Calculated properties

Within HISS, In7RuSb8 [#42] (closely spaced dopants) (remark: doubtful) is found to have a calculated widest gap near the Fermi level of 0.792 eV and a calculated gap between filled and empty levels of 0.792 eV. In experiments on undoped Bi2Se2Te (alloy, R-3m), the band gap is 0.25 eV (ARPES at 10-80 K). Substitutional sodium on the bismuth site in skippenite (Bi2Se2Te) [#166] (1 out of 14) was studied in hybrid DFT (HSE06) (remark: doubtful: the k-mesh, or the interpolation on it, may be too coarse), where its calculated widest gap near the Fermi level equals 1.248 eV. Experimentally, Ni2SiO4 (Pnma) has an ordered moment of 2.03 μB (for Ni, 2 K, neutron powder diffraction). nickel orthosilicate spinel was studied in r2SCANh, where its calculated widest gap near the Fermi level equals 4.045 eV, its calculated gap between filled and empty levels equals 4.045 eV and its largest spin moment on one atom equals 1.726 μB. A neutral Ge vacancy (site 2 of 2) in YGe2TaO8 [I-4m2] (36-atom cell) was studied in DD-RSH-CAM, where its calculated widest gap near the Fermi level equals 5.199 eV and its calculated gap between filled and empty levels equals 5.199 eV. Within hybrid DFT (HSE06), ordered In0.2Al0.8Sb [#119] is found to have a calculated widest gap near the Fermi level of 1.638 eV and a calculated gap between filled and empty levels of 1.638 eV. Substitutional iodine on the bromine site in ordered Cs0.75Rb0.25Br [#229] (1 out of 16) was studied in hybrid DFT (HSE06), where its calculated widest gap near the Fermi level equals 5.098 eV and its calculated gap between filled and empty levels equals 5.098 eV. Within hybrid DFT (HSE06), Al2Ga3N4P [#8] is found to have a calculated widest gap near the Fermi level of 1.256 eV and a calculated gap between filled and empty levels of 1.256 eV. ordered Ge0.75Si0.25 [#25] was studied in LAK, where its calculated widest gap near the Fermi level equals 0.619 eV and its calculated gap between filled and empty levels equals 0.619 eV. Substitutional selenium on the bromine site in C2NH8Br [#11] (1 out of 4) was studied in AM05, where its calculated widest gap near the Fermi level equals 3.751 eV and its calculated gap between filled and empty levels equals 0.225 eV. CdTe3Zn2 [#9] was studied in TM, where its calculated widest gap near the Fermi level equals 1.255 eV and its calculated gap between filled and empty levels equals 1.255 eV. Substitutional phosphorus on the arsenic site (next to 2 B) in As3BGaIn [#44] (1 out of 15) was studied in hybrid DFT (HSE06), where its calculated widest gap near the Fermi level equals 0.791 eV and its calculated gap between filled and empty levels equals 0.791 eV. Experimentally, undoped MgTe (β, wurtzite, P63mc) has a band gap of 3.49 eV (direct). Within DD-RSH-CAM, substitutional beryllium on the magnesium site in wurtzite magnesium telluride (4.17% Be doping) (remark: doubtful: differences from other cells or methods may come from unequal k-meshes, smearings or other settings) is found to have a calculated widest gap near the Fermi level of 3.684 eV and a calculated gap between filled and empty levels of 3.684 eV. Within WC, substitutional silicon on the phosphorus site (next to 4 In) in ordered In0.8Ga0.2P0.8As0.2 [#119] (1 out of 12) is found to have a calculated widest gap near the Fermi level of 0.435 eV and a calculated gap between filled and empty levels of 0.000 eV. HgSe3Zn2 [#9] was studied in DFT (r2SCAN), where its calculated widest gap near the Fermi level equals 0.860 eV and its calculated gap between filled and empty levels equals 0.860 eV. When Al2Ru (Fddd) is measured, the band gap is 0.3 eV (polycrystal, 95% dense, Arrhenius fit of resistivity above 500 K). C54 Al2Ru was studied in MGGAC, where its calculated widest gap near the Fermi level equals 0.513 eV and its calculated gap between filled and empty levels equals 0.513 eV. Within hybrid DFT (HSE06), substitutional tellurium on the bromine site (site 2 of 5) in Br9CsHf2 [#13] (1 out of 36) is found to have a calculated widest gap near the Fermi level of 1.457 eV, a calculated gap between filled and empty levels of 1.457 eV, a net spin moment of the cell of 1 μB and a largest spin moment on one atom of 0.548 μB.